Calculated properties

Crystal	Symmetry	System	Method	Cell volume per atom [Å³/atom]	experimental value
Ga6PAs5	P3m1	-1.2% biaxial strain in the (10-10) plane	PET-OMAD-S+D3(BJ) (machine-learned potential)	21.2	-
W$_{2}$PtNi	Pmmm	-	DFT-PBE	14.6	-
L12 TiPt3	Pm-3m	+1% biaxial strain in the (110) plane	DFT-PBEsol	15.0	unstrained TiPt3 (Pm-3m): volume 14.80 Å³/atom (diffraction)
tetragonal perovskite lead titanate	-	+1.6% (110) biaxial strain	PBE+U	14.2	unstrained PbTiO3 (P4mm): volume 12.67 Å³/atom (158 K, diffraction)
Al$_{7}$InN$_{4}$P$_{4}$	Cm	+2% (010) biaxial strain	DFT-PBE	16.1	-
RbAgCuBr$_{4}$	I$\bar{4}$m2	-	DFT-PBEsol	34.3	-
IrMnCoSi	F$\bar{4}$3m	-	DFT-r2SCAN	12.4	-
CaGa$_{5}$	F$\bar{4}$3m	-	DFT-PBE	20.7	-
rock salt yttrium nitride	-	-	DFT (LDA)	13.9	volume 14.50 Å³/atom (diffraction)
CdIn	P$\bar{6}$m2	-	DFT-PBE	25.7	-
TaTe2	P63/mmc	-	DFT (LDA)	25.1	TaTe2 (C2/m): volume 26.32 Å³/atom (diffraction)
Ba2ZrTiO6	P4/mmm	started as P4mm	rigid-ion Morse (force field)	13.9	-
SiSn	Pmma	-	SevenNet-0 (machine-learned potential)	22.0	-
HfGe$_{2}$SiO$_{8}$	P3	-	DFT-PBE	19.9	-
lithium iodide	Fm$\bar{3}$m	P = 4 GPa	DFT-PBE	23.6	LiI (Fm-3m) at ambient pressure: volume 27.00 Å³/atom (diffraction)
GaBP2	R3m	-1% uniaxial strain along [0001]	MACE-MPA-0 (machine-learned potential)	15.8	-
manganese telluride	P6$_{3}$/mmc	+0.5% (11$\bar{2}$0) biaxial strain	MACE-MPA-0 (machine-learned potential)	24.1	unstrained MnTe (Fm-3m): volume 26.73 Å³/atom (diffraction)
Ta3Nb4VN8	Cm	+2.4% biaxial strain in the (001) plane	SevenNet-l3i5 (machine-learned potential)	11.2	-
WMoS$_{6}$	P4/mmm	-	DFT-r2SCAN	25.3	-
TaNbMoP$_{3}$	P$\bar{6}$	-	PET-OMAD-S (machine-learned potential)	15.0	-
Cs$_{2}$InTlH$_{6}$	Fm$\bar{3}$m	-	MACE-MPA-0 (machine-learned potential)	19.8	-
trigonal selenium	-	+1% strain applied along the [11$\bar{2}$0] axis	r2SCAN+D3(BJ)	27.1	unstrained Se (P3121): volume 27.26 Å³/atom (diffraction)
GeGa$_{4}$Te$_{7}$	P$\bar{3}$m1	-	r2SCAN+rVV10	27.2	-
ThCr2Si2-type BaRu$_{2}$As$_{2}$	-	-	DFT-PBEsol	20.8	-
Nb2TiMoS8	Cm	-	DFT-PBEsol	21.0	-
orthorhombic PtSi	Pnma	-	DFT-PBE	15.4	volume 14.79 Å³/atom (diffraction)
MoAl$_{2}$	I4/mmm	-	DFT-PBE	15.5	-
Bi2O2BrI	P4mm	-	PBE+D3	23.3	-
HfZrVN$_{3}$	Imm2	+2% (001) biaxial strain	DFT-PBEsol	11.0	-
cubic Mo$_{4}$GaSe$_{8}$	-	-	PET-OMat-S (machine-learned potential)	20.9	volume 20.17 Å³/atom (diffraction)
hafnium titanate	P$\bar{4}$m2	-	DFT (LDA)	10.0	-
HfCo2PtSi4	Pm	-	DFT-PBE	13.9	-